- cubic cesium perchlorate (space group F4̄3m): r2SCAN E_f -0.7 eV/atom [experimental value: CsClO4 (Pnma): formation enthalpy = -443.1 kJ/mol (298.15 K, evaluated thermochemical table)]
- SnAu₂MgS₄ (space group P4̄): r2SCAN density ρ 4.79 g/cm3, E_coh 3.51 eV/atom
- InBiS₂ (space group P2₁/m): r2SCAN atomic volume 27 Å³/atom
- Si₂BP (space group R3m): r2SCAN atomic volume 16 Å³/atom
- beta-Mg₂₄Y₅: r2SCAN tensile strain at maximum stress 16 %, ideal strength in ⟨100⟩ tension 7.09 GPa
- AgAsSe (space group Pnma): r2SCAN bulk elastic modulus 48 GPa
- HfAsTe (space group Immm): r2SCAN+D4 E_f -0.9 eV/atom
- Cu₄CsS₃ (space group P4/mmm), (101) surface: r2SCAN E_vac − EF 3.7 eV
- post-spinel V₂CaO₄: r2SCAN+rVV10 E_f -2.9 eV/atom
- Sb2AsS2 (space group C2/m): G₀W₀@r2SCAN (with r2SCAN's spin-orbit coupling added) computed min. direct gap (G0W0, incl. SOC) 0.81 eV, computed difference between the direct and fundamental band gaps (G0W0+SOC) 0.19 eV
- Li6AgCd2 (space group R-3m), (11-20) surface: r2SCAN γ_surf 0.6 J/m²
- Al₂Fe₂LaB (space group P4/mmm): r2SCAN atomic volume 16 Å³/atom
- orthorhombic Sr2Si (space group Pnma): HSE06 atomic volume 33 Å³/atom [experimental value: volume = 33.35 Å³/atom (diffraction)]
- Al₅Rh₄Fe (space group P4/mmm): PBEsol+DMFT at 600 K with a fixed double counting, paramagnetic PM-state E_gap (DMFT) 0.0 eV, m*/m_DFT from DMFT 1.34, γ_DMFT per f.u. 9.4 mJ/(mol K²), largest equal-time local moment along one axis in DMFT 1.66 μB, long-time local moment from DMFT 0.37 μB
- V₆Cu₇O₁₉ (space group P1̄): r2SCAN+U density ρ 5.11 g/cm3, formation energy with respect to competing phases 0 meV/atom
- AlInO₃ (space group R3c): r2SCAN magnetic moment per atom 0.0 μB/atom
- Mn₁₀LiO₂₀ (space group C2/c): r2SCAN+U atomic volume 11 Å³/atom
- Li₂B₂Se₅ (space group C2/c), start: r²SCAN: GW (G₀W₀@r2SCAN) computed VBM–CBM gap 2.9 eV
- Ba3Bi2O6 (space group I4/mmm): r2SCAN+rVV10 atomic volume 19 Å³/atom
- zinc blende indium phosphide: AFQMC on cohesion (against r2SCAN) auxiliary-field quantum Monte Carlo correction to the cohesive energy 0.11 eV/atom
- Y₄AsS₃ (space group R3̄m): r2SCAN E_f -2.2 eV/atom
- Fe₆Sr₄O₁₃ (space group Iba2): HSE06 magnetic moment per atom 0.0 μB/atom
- Ni8Ir (space group I4/mmm): PBEsol+DMFT at 600 K with a fixed double counting, paramagnetic PM-state E_gap (DMFT) 0.0 eV, m*/m_DFT from DMFT 1.74, γ_DMFT per f.u. 100.3 mJ/(mol K²), largest equal-time local moment along one axis in DMFT 1.05 μB, largest long-lived local moment of the paramagnet along a single axis from dynamical mean-field theory 0.27 μB
- Pd₂LaGeSb (space group P4/nmm): r2SCAN shear modulus G 36 GPa, elastic modulus 97 GPa